DFT results

| formula | space group | system | lab value | theory | remark | result |
|---|---|---|---|---|---|---|
| monoclinic AlBP₂(100) surface | C2/m | 11.7 Å thin film | - | DFT-PBEsol | - | DOS within ~0.2 eV of EF 0.217 states/eV per atom |
| WC-type TaC(112̄0) surface | - | 10.7 Å thin film | - | DFT-PBEsol | - | theoretical energy band gap 0.00 eV |
| monoclinic SnSi₃O₈ | C2 | - | - | PW91 | - | E_form -2.36 eV/atom |
| monoclinic Hf₂Zr₆C₃N₅ | C2 | - | - | DFT-PBE | - | average bond length from N to its 6 closest atoms 2.321 Å; average bond length from C to its 6 closest atoms 2.300 Å |
| CoPt | C2/m | - | - | DFT-PBEsol | without LO-TO splitting | highest optical phonon frequency at Γ 240 cm^-1 |
| orthorhombic Au₂CuSn₃ | Cmc2₁ | - | - | PET-OMat-S (machine-learned potential) | - | E_form -0.15 eV/atom |
| orthorhombic CoNiSi₄(100) surface | Pmmn | 3.8 Å thin film | - | DFT-PBEsol | - | surface energy σ 1.74 J/m2 |
| hexagonal ZrWC₂(112̄0) surface | P6̄m2 | 7.6 Å thin film | - | DFT-PBEsol | - | surface energy σ 2.74 J/m2 |
| monoclinic Ta₄W₂CN₅ | Pm | - | - | DFT-PBEsol | - | atomic volume 11.1 A^3/atom |
| NiIBr | - | 2D sheet | - | DFT-PBEsol | - | unit-cell edge length a 3.756 Å; average nearest-neighbor distance 2.583 Å; distance between the outermost atomic planes 2.865 Å; average bond length from Ni to its 6 closest atoms 2.600 Å |
| rhombohedral Cs₂O(112̄0) surface | R3̄m | 8.5 Å thin film | Cs2O (R-3m): electron affinity 0.6 eV (n-type) | DFT-r2SCAN | - | E_vac − E_CBM 1.05 eV |
| orthorhombic CoNiSi₂ | Pmm2 | neutral Ni antisite on the Co site (Ni(Co)), periodic cell with 32 atoms | - | DFT-PBEsol | - | mean outward relaxation of the nearest neighbours around the defect 0.012 Å; largest displacement magnitude among host-lattice atoms 0.051 Å |
| TiN | - | - | - | WC | - | DOS within ~0.2 eV of EF 0.401 states/eV per atom; ⟨vF⟩ 7.357 10⁵ m/s |
| rhombohedral In₂Ga₂AlAs₅ | R3m | - | - | DFT-PBEsol | - | unit-cell edge length a 4.124 Å; c 50.61 Å |
| cubic BaSr₃F₈ | Pm3̄m | neutral H interstitial defect (Hᵢ), periodic cell with 24 atoms | - | WC | - | total spin magnetic moment of the cell 1 Bohr magnetons; highest spin magnetic moment among all atomic sites 0.495 Bohr magnetons |
| trigonal Al₂Cu | P3̄m1 | neutral C interstitial defect (Cᵢ), 27-atom host supercell, Cu-rich regime | - | DFT (LDA) | doubtful: it includes the strain energy of another functional's geometry | defect formation enthalpy ΔHf 1.57 eV |
| monoclinic Na₂Bi₂S₃Te | Cm | - | - | DFT-PBE | - | polycrystalline shear wave velocity 1.903 km s⁻¹; Debye temperature (elastic) 210.5 K |
| hexagonal close-packed Re | - | - | - | DFT-PBEsol | - | DOS within ~0.4 eV of EF 0.827 states/eV per atom |
| cubic Si₃GeC₄ | P4̄3m | - | - | DFT-r2SCAN | - | G_VRH 191.0 GPa; E_VRH 444.2 GPa; energy of mixing ΔE_mix (reference states: SiC and GeC, both in space group F4̄3m) 7.118 meV atom⁻¹; Poisson's ratio from the Hill-averaged bulk and shear moduli 0.163; Vickers hardness predicted by an empirical model 28.84 GPa; polycrystalline longitudinal sound velocity 10.95 km s⁻¹ |
| tetragonal RuPt | P4/mmm | - | - | DFT-PBE | doubtful: it includes the strain energy of another functional's geometry | alloy formation energy referenced to the Fm3̄m phases of platinum and ruthenium 22.97 meV atom⁻¹ |
| Ga2AlN2P | Cm | Sn substituting for P (site 1 of 2), 1 in 6 | - | DFT-PBE | doubtful | substitution energy 2.79 eV |
| SbAsN₂ | - | 2D sheet | - | DFT (LDA) | doubtful: it relaxed to a cell whose proportions differ from the given one's by over 8% | ionisation energy 5.03 eV |
| Td-WTe₂ | - | 2D sheet, 1 monolayer | - | optB88-vdW | - | DOS within ~0.2 eV of EF 0.163 states/eV per atom |
| orthorhombic WMo | Cmmm | neutral H interstitial defect (Hᵢ), 32-atom host supercell, Mo-rich regime | - | SevenNet-0 (machine-learned potential) | - | defect formation enthalpy ΔHf 0.13 eV |
| cubic Si(110) surface | Ia3̄ | 7.1 Å thick hydrogen-passivated film | bulk Si (Ia-3): band gap 0.03 eV (far-infrared transmission) | DFT (LDA) | - | theoretical direct band gap 1.112 eV |
| monoclinic In₂Si₂O₇(110) surface | C2/m | 5.1 Å thin film | - | DFT (LDA) | - | average nearest-neighbor distance 1.713 Å; extent of the slab's atomic coordinates along the surface normal 4.161 Å; shortest nearest-neighbor distance 1.629 Å |
| B20 PtAl(001) surface | - | 4.9 Å thin film | - | r²SCAN+rVV10 | - | work function Φ 4.81 eV |
| Tl | P63/mmc | (0001) surface, 13.9 Å film | Tl (hcp, P63/mmc): work function 3.76 eV (photoelectric) | DFT-PBE | - | work function Φ 3.49 eV |
| rhombohedral Bi₃Fe₂NiS₈ | R3m | - | - | PET-OMat-S (machine-learned potential) | - | K0 57 GPa |
| antiperovskite La₃InC | - | neutral vacant In site (Va(In)), 40-atom cell, chemical potentials of the pure elements | - | DFT-PBE | doubtful: it includes the strain energy of another functional's geometry | defect formation enthalpy ΔHf 2.70 eV |
| Ga4AlP4As | Imm2 | - | - | DFT-PBEsol | - | lowest zone-center optical phonon frequency (negative if imaginary) 65.93 cm^-1; mean electronic dielectric constant ε∞ 10.62; zero-frequency electronic refractive index (directional average) 3.258 |
| wulfenite (PbMoO₄) | I4₁/a | (001) slab, 9.0 Å thin film | - | PET-OMat-S (machine-learned potential) | - | surface energy σ 0.22 J/m2 |